GeSiO4 (F-43m) was studied in r2SCAN meta-GGA, where its bulk modulus equals 144 GPa.

omega-hafnium was studied in DFT (PBE), where its bulk modulus equals 109 GPa. In the lab, Hf (P63/mmc) shows a bulk modulus of 109 GPa (300 K).

the Co-Ni-Cu compound CoNiCu (I4mm) was studied in EAM (force field), where its bulk modulus equals 157 GPa.

Within DFT (PBEsol), YAlN2 (P3m1) is found to have a bulk modulus of 138 GPa.

MnVBi2Br2 (manganese vanadium bismuth bromide) (Pm) was studied in SevenNet-0 (machine-learned potential) (remark: not the ground state), where its bulk modulus equals 31 GPa.

Pd (palladium) was studied in optB88-vdW, where its bulk modulus equals 170 GPa. Measurements on it find a bulk modulus of 180.8 GPa (fcc).

Within DFT (PBE), PtCu3 (Pm-3m) (on the lattice of PtNi3) is found to have a bulk modulus of 227 GPa.

Within MACE-MPA-0 (machine-learned potential), the Al-Co compound AlCo (Pm-3m) (in the SiCo lattice) is found to have a bulk modulus of 295 GPa. In the lab, unstrained AlCo (CsCl type, Pm-3m) shows a bulk modulus of 162 GPa.

Within DFT (PBEsol), tetragonal tungsten trioxide (P4/nmm) is found to have a bulk modulus of 188 GPa. As measured, WO3 (P21/c) has a bulk modulus of 27 GPa.

Within r2SCAN meta-GGA, rocksalt aluminum nitride is found to have a bulk modulus of 277 GPa. In the lab, it shows a bulk modulus of 304 GPa (shock compression equation of state).

ZrPtSi (zirconium platinum silicide) (F-43m) (in the TiPtSi lattice) was studied in DFT (PBEsol), where its bulk modulus equals 265 GPa.

O9 Se1 W2 (Cmmm) was studied in PET-OMAD-S (machine-learned potential), where its bulk modulus equals 163 GPa.